orthorhombic CuSiO3 (Pmma), +1% biaxial strain in the (001) plane, other dimensions held | PBEsol+SOC (remark: not the ground state) | magnetic moment: 0.20 μB/atom
full-Heusler MnRh2Si | optB86b-vdW | magnetic moment: 1.15 μB/atom
tetragonal MgCu2VTe4 (I-42m) | GGA-PBEsol | magnetic moment: 0.12 μB/atom
orthorhombic ScRhCoCd (Imm2) | GGA-PBEsol | magnetic moment: 0.07 μB/atom
cubic TiN (Pm-3m) | GGA-PBEsol (remark: doubtful: two programs disagree under PBEsol) | magnetic moment: 0.07 μB/atom
cubic HfMnCoRh (F-43m) | HSE | magnetic moment: 1.27 μB/atom
orthorhombic V2Cu3Pd3 (C222) | optB86b-vdW (remark: not the ground state) | magnetic moment: 0.26 μB/atom
fct CoPt | HSE | magnetic moment: 1.28 μB/atom; vs observed: net moment 1.2 μB/atom
orthorhombic CoAu5 (Cmmm) | LDA+SOC (remark: not the ground state) | magnetic moment: 0.28 μB/atom
Ni3Ga (Pm-3m) | HSE | magnetic moment: 0.31 μB/atom; vs observed: Ni3Ga (Pm-3m): saturation moment per atom 0.029 μB (doped with 0.1 at.% Fe; printed per Fe atom, magnetization)
MoN2F4 (P-1), -0.8% uniaxial strain along [100] | rVV10 | magnetic moment: 0.29 μB/atom
Pd7Co (Fm-3m) | r²SCAN | magnetic moment: 0.63 μB/atom
tetragonal Ba2MnZn2As2O2 (I4/mmm), +1% biaxial strain in the (001) plane, other dimensions held | r²SCAN | magnetic moment: 0.54 μB/atom
TiAl3-type VPd3, +3% shear strain between [100] and [001] | r²SCAN | magnetic moment: 0.32 μB/atom
tetragonal Cs2MoOBr5 (I4mm) | mTASK | magnetic moment: 0.11 μB/atom
trigonal MoPt2Se4Te2 (P-3m1) | LDA (VWN) | magnetic moment: 0.00 μB/atom
corundum V2O3 (R-3c), +2% biaxial strain in the (11-20) plane | PBEsol+SOC | magnetic moment: 0.44 μB/atom
tetragonal FeCuN (P4/nmm), at 12 GPa | LDA | magnetic moment: 0.63 μB/atom
monoclinic Sn2CuO2Cl2 (C2/m) | HSE | magnetic moment: 0.14 μB/atom
tetragonal Mn4Pd3Cu (P4/mmm) | HISS (remark: not the ground state) | magnetic moment: 2.38 μB/atom
cubic BaSrCrTaO6 (F-43m) | TM (remark: not the ground state) | magnetic moment: 0.30 μB/atom
monoclinic Hf2TaMoS4Se4 (C2/m) | HISS (remark: not the ground state) | magnetic moment: 0.25 μB/atom
tetragonal Fe3Zn (P4/mmm) | SCAN | magnetic moment: 2.03 μB/atom
trigonal Cr2MoRh9 (P-3m1) | PBEsol+SOC | magnetic moment: 0.25 μB/atom
BaSrMnWO6 (F-43m) | GGA-PBEsol | magnetic moment: 0.47 μB/atom
monoclinic Ba2CuNiO4 (C2/m), -2% biaxial strain in the (001) plane | optB88-vdW | magnetic moment: 0.12 μB/atom
CoMo3 (Immm), +0.5% uniaxial strain along [001] | HISS | magnetic moment: 0.58 μB/atom
Sr2Mn2SnGe (Imma) | GGA-PBEsol (remark: not the ground state) | magnetic moment: 1.20 μB/atom
Sr2CoZnO2Se2 (P3m1), -1% uniaxial strain along [11-20] | HSE (remark: not the ground state) | magnetic moment: 0.38 μB/atom
cubic Ni4SnSiO8 (F-43m) | GGA-PBEsol | magnetic moment: 0.57 μB/atom
rhombohedral BaMoF6 (R-3) | GGA-PBEsol | magnetic moment: 0.25 μB/atom
MnPt2Ga (Fm-3m) | WC | magnetic moment: 1.02 μB/atom